DFT (PBE) predicts that BaGeSi (space group R3m, rhombohedral) has a ρ of 4.569 g/cm3, an average nearest-neighbour interatomic distance of 2.850 Å, an a-axis length of 4.102 Å, a lattice constant c of 17.81 Å and an average distance from the Ba site to its 8 nearest neighbors of 3.434 Å.
DFT (PBEsol) gives tetragonal spinel LiZnNbO₄ (+1% equibiaxial strain in (100), other strain components zero) a strain energy of 1.484 meV atom⁻¹ and a half-trace of the in-plane stress tensor (compression negative) of 2.675 GPa.
MACE-MPA-0 (machine-learned potential) gives Ba₃SrO₂I₄ (space group Cm, monoclinic) (-1.2% [010] uniaxial strain) a strain energy of 0.647 meV atom⁻¹ and a uniaxial tensile stress (negative in compression) of -0.474 GPa.
HSE06 hybrid DFT gives a two-dimensional (2D) nanosheet of ordered W₀.₅Mo₀.₅S₂ (in-plane εxx = εyy = +2%) an electron affinity χ of 4.18 eV.
DFT-LDA gives MoMn₂Si (space group Fm-3m, cubic) a softest optical mode frequency at q = 0 (negative if unstable) of 221.3 1/cm.
In experiments on SiO2 (C2221), the volume is 15.08 Å³/atom (diffraction). PET-OMat-S (machine-learned potential) gives orthorhombic tridymite (SiO₂) (space group C222₁, orthorhombic) a cell volume per atom of 15.6 A^3/atom.
DFT (PBEsol) predicts that L12 Nb₃Si has a formation energy from the elements of -0.28 eV/atom.
r2SCAN meta-GGA predicts that delta-TiN (remark: without LO-TO splitting) has a highest Γ-point phonon frequency of 525 1/cm.
r2SCAN meta-GGA predicts that YSc₄InN₆ (space group C2/m, monoclinic) (biaxial ε∥ = +0.8%, (001) plane) (remark: doubtful) has a CBM effective mass of 0.41 m_e.
PET-OMAD-S (machine-learned potential) predicts that marshite (CuI) (biaxial ε∥ = -0.75%, (111) plane) has a strain energy of 0.778 meV atom⁻¹ and a half-trace of the in-plane stress tensor (compression negative) of -0.633 GPa.
PET-OMat-S (machine-learned potential) predicts that inverse Heusler Fe₂NiSi has a formation energy from the elements of -0.31 eV/atom.
DFT (PBEsol) predicts that a two-dimensional (2D) nanosheet of WMoS₂Te₂ (in-plane εxx = εyy = +2.4%) has a CBM effective mass of 0.42 m_e.
DFT (PBE) gives NiCu2Al (space group P2/m) (-1% biaxial strain in the (001) plane) (remark: doubtful) a half-trace of the in-plane stress tensor (compression negative) of -3.146 GPa.
In the lab, NbAs (I41md) shows a volume of 17.39 Å³/atom (diffraction). PET-MAD-S 1.6 (machine-learned potential) gives NbAs (space group Fm-3m, cubic) a cell volume per atom of 18.3 A^3/atom.
DFT (PBE) predicts that MgBi₂O₅ (space group Cmcm, orthorhombic) (under 6 GPa) has a cell volume per atom of 15.6 A^3/atom.
DFT (PBE) predicts that MoNbCN (space group P3m1, trigonal) has a formation energy from the elements of -0.60 eV/atom.
PET-OMat-S (machine-learned potential) gives Ti₅Nb₂N₇ (space group C2/m, monoclinic) (C2/m-type order, 33% pairs of dissimilar atoms) a total energy with respect to the C2/m configuration with 48% unlike-atom pairs of -1.520 meV atom⁻¹.
PET-OMat-S (machine-learned potential) predicts that rock-salt InTe (-3.6% equibiaxial strain in (001), other strain components zero) has a strain energy of 28.43 meV atom⁻¹ and a half-trace of the in-plane stress tensor (compression negative) of -4.510 GPa.
DFT (PBEsol) predicts that SrHfO3 (space group P4/mbm) has a cell volume per atom of 13.5 A^3/atom.
Experiment gives CoSi2 (Fm-3m) a C44 of 84 GPa (single crystal, 298 K, ultrasonic). DFT (PBE) predicts that fluorite-type CoSi2 (space group Fm-3m) has an elastic modulus C44 of 86.69 GPa.
SevenNet-0 (machine-learned potential) gives Fe₂CoPt (space group P-6m2, hexagonal) an arithmetic mean of the Voigt and Reuss shear moduli of 40.00 GPa, an E_Hill of 114.2 GPa, an elastic modulus C11 of 329.7 GPa, an elastic modulus C12 of 282.4 GPa, an elastic modulus C13 of 210.9 GPa and an elastic modulus C33 of 327.7 GPa.
When TiO2 (rutile, P42/mnm) is measured, the bulk modulus is 203 GPa (isothermal, pressure derivative assumed 4, static compression). AM05 predicts that fluorite TiO₂ (space group Fm-3m, cubic) has a compression modulus of 267 GPa.
DFT (PBEsol) predicts that ordered Hf₀.₅Zr₀.₅C (space group R-3m, rhombohedral) (biaxial ε∥ = -1%, (0001) plane) has a cell volume per atom of 12.3 A^3/atom.
DFT-LDA gives WMoN2 (space group P63/mmc) a compression modulus of 418 GPa.